DFT results

We ran TASK on ScSbO$_3$ (R3m) and found that its calculated energy difference ΔE$_g$ between the smallest direct and fundamental band gaps in TASK is 0.09 eV.
We ran r2SCAN+rVV10 on PrGaTe2 (Pmc21) (remark: 4f moments left out) and found that its net spin moment is 0.00 μB per atom.
We ran harmonic phonons (r2SCAN+U, with PBEsol+U's Born charges) on Ba$_2$CuF$_6$ (Cmce) and found that its lowest q = 0 optical phonon wavenumber at the r2SCAN+U level (negative for an unstable mode) is 34 cm^-1, its highest zone-centre mode frequency from r²SCAN+U, neglecting LO–TO splitting is 525 cm^-1, its lowest phonon frequency at cell-doubling wave vectors (r2SCAN+U, negative if imaginary) is 28 cm^-1, its imaginary soft-mode frequency from r2SCAN with a Hubbard U correction (most negative value, 0 if none) is 0 cm^-1, its maximum phonon frequency (r2SCAN+U) is 555 cm^-1 and its ⟨ω$_{ph}$⟩ (r2SCAN+U) is 211 cm^-1.
We ran Meep, on r2SCAN+U with the gap of HSE06 on SrPrCoO$_4$ (I4mm) and found that its ER of the wire-grid polarizer (WGP) at 193 nm is 18.2 dB and its transmission of the wire grid at 193 nm is 35 %.
We ran HSE06 on Ba$_3$Al$_3$NbSi$_2$O$_{14}$ (P321) and found that its calculated bandgap energy is 5.55 eV.
When LaSbO$_4$ (Pbcn) is calculated with HSE06, the mean atomic volume is 15.0 Å^3/atom.
When rock-salt YBi (Fm-3m) is calculated with r2SCAN+rVV10, the theoretical density is 7.94 g cm⁻³, the energy relative to competing phases is -265 meV/atom, the E$_{coh}$ per atom is 4.59 eV/atom and the electronic DOS g(E$_F$) is 0.11 per eV per atom.
We ran r2SCAN+rVV10 on NaAg2AsSe4 (I-42m) and found that its net spin moment is 0.00 μB per atom.
We ran r2SCAN+rVV10 on Li$_2$TiAs$_2$ (P$\bar{3}$m1) and found that its theoretical density is 4.16 g cm⁻³, its energy relative to competing phases is 36 meV/atom, its E$_{coh}$ per atom is 3.69 eV/atom and its electronic DOS g(E$_F$) is 0.18 per eV per atom.
We ran r2SCAN on ordered Mg$_{0.75}$Zn$_{0.25}$Se (331) (P$\bar{4}$3m) and found that its γ$_{surf}$ is 0.66 J/m².
When Ba$_2$ReO$_5$ (Pnma) is calculated with r2SCAN, the max. atomic moment is 0.32 μB, the μ_0M_s is 0.00 T and the energetic preference for ferromagnetism over the lowest-lying alternative ordering is -33 meV per magnetic atom.
We ran rev-vdW-DF2 on LiBeAs (P4/nmm) and found that its mean atomic volume is 14.3 Å^3/atom. As measured, it has a volume of 14.57 Å³/atom (diffraction).
We ran r2SCAN on Tb$_2$C$_2$Te (C2/c) and found that its r2SCAN BTE mean free path Λ$_{50}$ at 50% thermal conductivity accumulation at 300 K is 11.3 nm and its τ$_{4ph}$⁻¹/τ$_{tot}$⁻¹ for heat-carrying modes (r2SCAN-BTE, T = 300 K) is 12.1 %.
When Sr$_7$Pb$_3$N$_2$ (Cmmm) is calculated with r2SCAN, the calculated bandgap energy is 0.00 eV.
When Lu$_3$CO$_2$ (C2/c) is calculated with isotropic Eliashberg theory in r2SCAN, the T$_c$ (isotropic Migdal–Eliashberg) is 0.1 K.
We ran r2SCAN on HfO$_2$ (Pbcn) (temperature: 300) and found that its maximum directional lattice thermal conductivity at 300 K from the Boltzmann transport equation with r2SCAN is 15.15 W m⁻¹ K⁻¹, its direction-averaged phonon thermal conductivity of the isotopically pure crystal at 300 K from the Boltzmann transport equation with r2SCAN is 13.37 W m⁻¹ K⁻¹, its τ$_{4ph}$⁻¹/τ$_{tot}$⁻¹ for heat-carrying modes (r2SCAN-BTE, T = 300 K) is 3.5 %, its r2SCAN BTE mean free path Λ$_{50}$ at 50% thermal conductivity accumulation at 300 K is 43.2 nm, its a-axis lattice thermal conductivity at 300 K (r2SCAN, phonon BTE) is 14.94 W m⁻¹ K⁻¹ and its component of the lattice thermal conductivity tensor along b at 300 K (DFT-r2SCAN, BTE) is 9.67 W m⁻¹ K⁻¹. As measured, HfO2 (phase not stated) has a thermal conductivity of 1.67 W/(m K) (311 K).
When Al$_2$TeSe$_2$ (Cc) is calculated with HSE06, the calculated bandgap energy is 1.78 eV.
When Mg$_2$CdZn$_2$Te$_5$ (C2) is calculated with r2SCAN, the enthalpy of formation is -0.75 eV/atom.
When AgInSiS$_4$ (I$\bar{4}$) is calculated with HSE06, the calculated bandgap energy is 2.99 eV.
When MgGaAlS$_4$ (I$\bar{4}$) is calculated with r2SCAN, the mean atomic volume is 22.1 Å^3/atom.
We ran r2SCAN on OsPS (P2$_1$/c) and found that its theoretical density is 9.23 g cm⁻³, its energy relative to competing phases is 75 meV/atom and its E$_{coh}$ per atom is 5.36 eV/atom. Experimentally, OsPS (P21/c) has a density of 9.24 g/cm³ (arsenopyrite type, 298 K, X-ray density).
We ran r2SCAN on La$_2$LuSe$_3$ (P$\bar{3}$m1) and found that its theoretical density is 7.28 g cm⁻³, its energy relative to competing phases is 10 meV/atom, its E$_{coh}$ per atom is 5.39 eV/atom and its electronic DOS g(E$_F$) is 0.53 per eV per atom.
We ran r2SCAN on ordered Ga$_{0.75}$Al$_{0.25}$N (Pm) and found that its Debye average elastic wave velocity (v$_m$) is 5.16 km s⁻¹, its max. P-wave velocity V$_P$ over all directions is 8.61 km s⁻¹, its speed of the slowest acoustic mode in its slowest direction is 4.33 km s⁻¹, its acoustic impedance Z (polycrystal) is 44.2 MRayl and its κ$_{min}$ (Cahill, 300 K) is 1.44 W m⁻¹ K⁻¹.
When Pb$_2$PtO$_6$ (Pnnm) (temperature: 300) is calculated with r2SCAN (remark: without scattering by electrons), the maximum directional lattice thermal conductivity at 300 K from the Boltzmann transport equation with r2SCAN is 8.01 W m⁻¹ K⁻¹, the direction-averaged phonon thermal conductivity of the isotopically pure crystal at 300 K from the Boltzmann transport equation with r2SCAN is 7.30 W m⁻¹ K⁻¹, the a-axis lattice thermal conductivity at 300 K (r2SCAN, phonon BTE) is 8.01 W m⁻¹ K⁻¹, the component of the lattice thermal conductivity tensor along b at 300 K (DFT-r2SCAN, BTE) is 7.77 W m⁻¹ K⁻¹ and the lattice thermal conductivity along the c axis at 300 K (BTE, r2SCAN) is 6.09 W m⁻¹ K⁻¹.